## OsHBr6 in C2/m, at 2 GPa
TASK results
largest atomic spin magnetic moment: 1.885 μ_B

## CaMn2P2 in P-3m1, -0.75% uniaxial strain along [0001]
HISS results
largest atomic spin magnetic moment: 4.572 μ_B
expt.: CaMn2P2 (P-3m1): ordered moment = 4.2 μB (for Mn, give or take 0.5, at a low temperature, by neutron diffraction, on a single crystal)

## Sr2CrNbO6 in C2/m, +3% uniaxial strain along [010]
PBEsol results
remark: not the ground state
largest atomic spin magnetic moment: 2.343 μ_B
elastic strain energy: 8.128 meV atom⁻¹
longitudinal stress in uniaxial tension (+) or compression (−): 7.212 GPa

## La2Mn2O3S2 in I4/mmm
optB86b-vdW results
largest atomic spin magnetic moment: 4.121 μ_B

## IrPdO4 in Cmmm, +1.5% biaxial strain in the (001) plane
M06-SX results
largest atomic spin magnetic moment: 0.752 μ_B

## Sr2CrSbO6 in C2/m
HISS results
largest atomic spin magnetic moment: 2.602 μ_B
expt.: Sr2CrSbO6 (P-1): ordered moment = 2.368 μB (for Cr, 2 K, neutron powder diffraction)

## iron(II) telluride (FeTe) in Fm-3m
r²SCAN results
remark: not the ground state
largest atomic spin magnetic moment: 3.465 μ_B
expt.: FeTe (P4/nmm): ordered moment = 2 μB (for Fe, approximate value, slight excess Fe, neutron diffraction)

## copper chromium diselenide (CuCrSe2) in R3m
HSE12s results
largest atomic spin magnetic moment: 3.209 μ_B

## GdScO3 in Pnma, -3% uniaxial strain along [001], other dimensions held
PBEsol results
largest atomic spin magnetic moment: 6.840 μ_B
longitudinal stress in uniaxial tension (+) or compression (−): -8.894 GPa

## BaCrF6 in R-3m, at 12 GPa
HSEsol results
remark: doubtful: the run may have ended in a false, metastable or unconverged electronic or spin state
largest atomic spin magnetic moment: 2.041 μ_B

## VSnS2Se2 in P-3m1, -2% biaxial strain in the (0001) plane
HSEsol results
largest atomic spin magnetic moment: 1.399 μ_B

## Eu2FeH6 in Fm-3m
PBEsol+U results
largest atomic spin magnetic moment: 6.835 μ_B